First-principles data

r²SCAN gives Sc2AsSe in P4/mmm a compression modulus of 91 GPa.

r²SCAN gives Ti2MnIr2CuAl2 in P-4m2 a compression modulus of 211 GPa.

r²SCAN predicts that beta-Ca2SiO4 in P21/c has a compression modulus of 109 GPa. Experimentally, Ca2SiO4 (P21/c) has a bulk modulus of 103 GPa (powder).

r²SCAN gives the nickel copper silicide Ni9CuSi2 in P4/mmm a compression modulus of 226 GPa.

r²SCAN gives Pt3Zn5 in Cmmm a compression modulus of 170 GPa.

r²SCAN gives Cu9V4O18Cl2 in P-1 a compression modulus of 60 GPa.

r²SCAN gives the Ta-Mo-Ir compound Ta3Mo2Ir in Cmmm a compression modulus of 260 GPa.

r2SCAN+rVV10 gives TlSmTe2 in R-3m a compression modulus of 35 GPa.